BeHoSi (space group P6₃/mmc, hexagonal) was studied in r²SCAN, where its room-temperature resistivity equals 16.5 μΩ cm. scandium monosulfide (ScS) (space group P6₃/mmc, hexagonal) was studied in GGA-PBEsol, where its theoretical E_g equals 0.00 eV. When ScS (Fm-3m) is measured, the band gap is 0 eV (a metal, no gap). Within r2SCAN+rVV10, AlRbSiTe₄ (space group Ama2, orthorhombic) is found to have a Brillouin figure (n⁷p²/ρv)_max of 3257 10⁻⁹ m² s/kg, a mean refractive index change per unit pressure of 112.09 10⁻³ per GPa, a maximum stress-optic constant C of 110.94 per TPa and a maximum acousto-optic figure of merit M_2 for longitudinal waves of 379.5 10⁻¹⁵ s³/kg. Within r²SCAN, NaN3 (space group R-3m) is found to have an optical permittivity ε_opt of 2.27, a lowest optical phonon frequency ω_opt(Γ) of 124 cm-1 and a highest Γ-point phonon frequency including LO–TO splitting of 2273 cm-1. When NaN3 (R-3m) is measured, the electronic permittivity is 2.2. TlPd₄Mg₃ (space group Im3̄m, cubic) was studied in r²SCAN, where its net magnetization equals 0.00 μB/atom. TcReTi (space group Cmcm, orthorhombic) was studied in GGA-PBEsol, where its atomic volume equals 14.5 Å³ per atom. Within r²SCAN, Na2Sr2Ti4VSi2O16(PO4) (space group Pc) is found to have a bulk modulus K of 67 GPa. LiNbO3-type magnesium metatitanate (temperature: 300) was studied in r²SCAN, where its four-phonon contribution to the total scattering rate of heat-carrying phonons at 300 K (BTE, r2SCAN) equals 4 % and its Λ_50 at 300 K (phonon BTE, r2SCAN) equals 31.1 nm. copper(I) tetrabromoaluminate (CuAlBr₄) (space group P4̄2c, tetragonal) was studied in r2SCAN+rVV10, where its calculated density equals 4.08 g cm⁻³, its formation energy ΔE_cp relative to the most competing phases equals -13 meV per atom and its atomization energy per atom equals 3.26 eV per atom. Within r²SCAN, Ba₂Po₅Te (space group P4/mmm, tetragonal) is found to have an atomic volume of 41.8 Å³ per atom. Within r²SCAN, SnMg₆Sc₂C (space group P3m1, trigonal) is found to have a maximum magnetic moment on an individual atom of 0.10 μ_B, a μ_0M of 0.03 T and an absolute spin polarisation at the Fermi level of 5 %. Within HSE, Rb₂SiAs₂F₁₂ (space group R3̄, rhombohedral) is found to have a theoretical E_g of 7.75 eV. Ti3SiC2 (space group P63/mmc) was studied in r²SCAN, where its ΔH_f equals -0.93 eV per atom. Within r²SCAN, SnPd₂Po (space group P6̄m2, hexagonal) is found to have an energy width of the hyperbolic regime of 0.00 eV, a C* of 9, a perceptual lightness L* of 84, an a* (redness/greenness) of -3, a CIELAB b* of 8 and a lowest plasma energy E_p over electric-field directions of 5.05 eV. Hf₂Te (space group P6₃/mmc, hexagonal) was studied in the learned potential PET-MAD, at its own relaxed structure and not DFT's, where its MLIP-relaxed volume equals 23.35 Å³ per atom, its E_f (MLIP energies, MLIP-relaxed geometries) equals -0.523 eV per atom and its ΔE_MLIP vs. competing phases (all phases MLIP-relaxed) equals 60 meV per atom. NbLi₃S₄ (space group P4̄3m, cubic) was studied in r2SCAN+D3, where its net magnetization equals 0.00 μB/atom.